According to vdW-DF-C09, monoclinic Y5Ir2O12 (space group No. 12) has an average DOS within approximately ±0.4 eV of the Fermi level of 0.381 states/eV per atom and a largest single-site spin moment (m_max) of 0.000 Bohr magnetons. According to DFT-PBEsol, the (10-10) surface of SmPdZn (space group P-62m) (6.2 Å film) has a surface energy γ of 1.1 J/m^2. According to DFT-r2SCAN, a neutral Sb vacancy (5-fold site) in a sheet of BiSb2GaSe6 (20-atom cell) (remark: doubtful) has a computed largest spacing between adjacent energy levels near the Fermi level of 0.586 eV. At the DFT-PBEsol level, monoclinic Sr2IrGa2 (space group No. 12) (remark: without LO-TO splitting) shows a highest optical phonon frequency at Γ of 204 cm⁻¹. According to DFT-PBEsol, the neutral Ge vacancy (site 2 of 10) in monoclinic Ge10SiC (space group No. 8) (36 atoms/cell) (remark: doubtful: the average over energy may be far from the value at the Fermi level itself, and can even change the other way) has an average DOS within approximately ±0.4 eV of the Fermi level of 0.203 states/eV per atom. According to DFT-PBEsol, the (001) surface of In2Sn (space group C2/m) (13.0 Å film) has a work function of 4.2 eV. At the DFT-PBEsol level, a (11-20) slab of rhombohedral Ti3InS6 (space group No. 148) (11.6 Å thick layer) shows an average DOS within approximately ±0.2 eV of the Fermi level of 0.352 states/eV per atom. According to DFT (LDA), a neutral Ag-on-Mg antisite in Mg3Y3AuAgCu (space group P3) (27-atom cell) has an average DOS within approximately ±0.4 eV of the Fermi level of 0.804 states/eV per atom. According to DFT-HSE06, monoclinic YSc2In3Se6 (space group No. 12) has a computed largest spacing between adjacent energy levels near the Fermi level of 0.803 eV and a computed E_LUMO − E_HOMO of 0.803 eV. According to SOGGA, Sr incorporated on the Ba sublattice in tetragonal Ba2NdCu2NbO8 (space group No. 123) (1 of 4 replaced) (remark: doubtful: it includes the strain energy of another functional's geometry) has a substitutional energy of 0.2 eV. According to DFT-PBEsol, a neutral Zn antisite on the Ge site in tetragonal Zn2SiGeP4 (space group No. 82) (40-atom supercell, referenced to the pure elements) has a formation enthalpy of 1.2 eV. Experimentally, AgGaSe2 (I-42d) has a band gap of 1.83 eV. At the HISS level, chalcopyrite silver gallium diselenide shows a computed largest spacing between adjacent energy levels near the Fermi level of 1.927 eV and a computed E_LUMO − E_HOMO of 1.927 eV.